{"formula": "tetragonal ordered In0.2Ga0.8N", "sg": "I-4, No. 82", "xc": "MACE-MPA-0 (machine-learned potential)", "remark": "without LO-TO splitting", "highest Γ-point phonon frequency [1/cm]": 632}
{"formula": "GaB2As3", "sg": "Imm2", "xc": "PET-OMat-S (machine-learned potential)", "remark": "without LO-TO splitting", "highest Γ-point phonon frequency [1/cm]": 620}
{"formula": "CsCl-type MgSc", "case": "uniaxial [110] strain of -1%", "xc": "PET-MAD-S 1.6 (machine-learned potential)", "remark": "without LO-TO splitting", "highest Γ-point phonon frequency [1/cm]": 279}
{"formula": "PbBr2", "sg": "P42/mnm", "case": "+0.5% biaxial strain in the (001) plane", "xc": "DFT-PBEsol", "remark": "without LO-TO splitting", "highest Γ-point phonon frequency [1/cm]": 148}
{"formula": "ZrSSe", "case": "sheet, +0.5% biaxial strain in its plane", "xc": "GFN1-xTB (tight binding)", "remark": "without LO-TO splitting", "highest Γ-point phonon frequency [1/cm]": 268}
{"formula": "monoclinic ordered Sn0.4Si0.6", "sg": "Cm, No. 8", "xc": "SevenNet-0 (machine-learned potential)", "remark": "without LO-TO splitting", "highest Γ-point phonon frequency [1/cm]": 435}
{"formula": "trigonal selenium", "sg": "P3121, No. 152", "case": "+1.2% equibiaxial strain in (0001)", "lab value": "unstrained Se (trigonal, P3121): highest zone-centre phonon 29.5 meV (A1 mode, Raman)", "xc": "revPBE+D3(BJ)", "remark": "without LO-TO splitting", "highest Γ-point phonon frequency [1/cm]": 206}
{"formula": "Al4P2BiSb", "sg": "Pmm2", "case": "+1.2% uniaxial strain along [010]", "xc": "MACE-MPA-0 (machine-learned potential)", "remark": "without LO-TO splitting", "highest Γ-point phonon frequency [1/cm]": 357}
{"formula": "tetragonal NiAl7", "sg": "I4/mmm, No. 139", "case": "biaxially strained by +3.6% in the (001) plane, cell otherwise fixed", "xc": "PET-OMAD-S (machine-learned potential)", "remark": "without LO-TO splitting", "highest Γ-point phonon frequency [1/cm]": 326}
{"formula": "TlAlSSe", "sg": "P4/mmm", "xc": "PET-OMat-S (machine-learned potential)", "remark": "without LO-TO splitting", "highest Γ-point phonon frequency [1/cm]": 191}
{"formula": "tetragonal SnSi2", "sg": "I-4m2, No. 119", "case": "biaxially strained by +1.6% in the (110) plane, cell otherwise fixed", "xc": "DFT-r2SCAN", "remark": "without LO-TO splitting", "highest Γ-point phonon frequency [1/cm]": 432}
{"formula": "rock-salt silicon carbide", "sg": "Fm-3m, No. 225", "case": "+3.6% strain along [111], no Poisson relaxation", "lab value": "unstrained SiC (3-layer polytype, F-43m): highest zone-centre phonon 795 cm⁻¹ (Raman)", "xc": "DFT-PBEsol", "remark": "without LO-TO splitting", "highest Γ-point phonon frequency [1/cm]": 395}
{"formula": "ordered InSe0.5S0.5", "case": "two-dimensional crystal", "xc": "DFT-r2SCAN", "remark": "without LO-TO splitting", "highest Γ-point phonon frequency [1/cm]": 274}
{"formula": "tetragonal CaZnO2", "sg": "I41/amd, No. 141", "xc": "MACE-MPA-0 (machine-learned potential)", "remark": "without LO-TO splitting", "highest Γ-point phonon frequency [1/cm]": 470}
{"formula": "orthorhombic ordered Ge0.5Si0.5O2", "sg": "Cmmm, No. 65", "case": "strained +1.12% in shear between [001] and [100]", "xc": "MACE-MPA-0+D3(BJ) (machine-learned potential)", "remark": "without LO-TO splitting", "highest Γ-point phonon frequency [1/cm]": 879}
{"formula": "trigonal Hg3SSeTe", "sg": "P3m1, No. 156", "xc": "DFT-PBE", "remark": "without LO-TO splitting", "highest Γ-point phonon frequency [1/cm]": 227}
{"formula": "rhombohedral Be3CdS3Se", "sg": "R3m, No. 160", "xc": "PET-OMat-S (machine-learned potential)", "remark": "without LO-TO splitting", "highest Γ-point phonon frequency [1/cm]": 606}
{"formula": "Li2PdH4", "sg": "I4/mmm", "case": "+3% biaxial strain in the (001) plane, other dimensions held", "xc": "DFT-PBE", "remark": "without LO-TO splitting", "highest Γ-point phonon frequency [1/cm]": 1864}
{"formula": "orthorhombic CdZn2S2Te", "sg": "Imm2, No. 44", "xc": "MACE-MPA-0 (machine-learned potential)", "remark": "without LO-TO splitting", "highest Γ-point phonon frequency [1/cm]": 269}
{"formula": "ZrRuN2", "sg": "R-3m", "xc": "DFT-r2SCAN", "remark": "without LO-TO splitting", "highest Γ-point phonon frequency [1/cm]": 591}
{"formula": "cubic ZrGa12", "sg": "Fm-3m, No. 225", "xc": "PET-OMat-S (machine-learned potential)", "remark": "without LO-TO splitting", "highest Γ-point phonon frequency [1/cm]": 291}
{"formula": "Cu4InGa3O8", "sg": "C2/m", "xc": "MACE-MPA-0 (machine-learned potential)", "remark": "without LO-TO splitting", "highest Γ-point phonon frequency [1/cm]": 662}
{"formula": "trigonal Mg3SSeTe", "sg": "P3m1, No. 156", "xc": "PET-OMat-S (machine-learned potential)", "remark": "without LO-TO splitting", "highest Γ-point phonon frequency [1/cm]": 360}
{"formula": "tetragonal ordered AlP0.75As0.25", "sg": "I-42m, No. 121", "case": "-1% equibiaxial strain in (001)", "xc": "DFT-PBEsol", "remark": "without LO-TO splitting", "highest Γ-point phonon frequency [1/cm]": 436}
{"formula": "TiAs", "sg": "Fm-3m", "case": "-3% biaxial strain in the (001) plane", "xc": "optB88-vdW", "remark": "without LO-TO splitting", "highest Γ-point phonon frequency [1/cm]": 308}
{"formula": "trigonal Ti3ZrNb2N6", "sg": "P3m1, No. 156", "xc": "PET-OMat-S (machine-learned potential)", "remark": "without LO-TO splitting", "highest Γ-point phonon frequency [1/cm]": 557}
{"formula": "ZB indium phosphide", "case": "-3% equibiaxial strain in (001)", "lab value": "unstrained InP (zinc blende (B3), F-43m): highest zone-centre phonon 306.9 cm⁻¹ (confocal micro-Raman)", "xc": "DFT-PBEsol", "remark": "without LO-TO splitting", "highest Γ-point phonon frequency [1/cm]": 315}
{"formula": "ScCu2AlO4", "sg": "P-3m1", "case": "on the lattice of ScCu2GaO4", "xc": "DFT-PBEsol", "remark": "without LO-TO splitting", "highest Γ-point phonon frequency [1/cm]": 727}
{"formula": "tetragonal MgPb", "sg": "P4/mmm, No. 123", "case": "+1.2% equibiaxial strain in (001)", "xc": "SevenNet-0 (machine-learned potential)", "remark": "doubtful: it relaxed to a cell whose proportions differ from the given one's by over 8%; without LO-TO splitting", "highest Γ-point phonon frequency [1/cm]": 133}
{"formula": "BN", "case": "sheet, +1.5% biaxial strain in its plane", "xc": "DFT-PBEsol", "remark": "without LO-TO splitting", "highest Γ-point phonon frequency [1/cm]": 1284}
{"formula": "monoclinic Cs3KAg2As2", "sg": "Pm, No. 6", "xc": "DFT-PBE", "remark": "without LO-TO splitting", "highest Γ-point phonon frequency [1/cm]": 203}
{"formula": "trigonal InBP2", "sg": "P3m1, No. 156", "xc": "DFT-PBEsol", "remark": "without LO-TO splitting", "highest Γ-point phonon frequency [1/cm]": 700}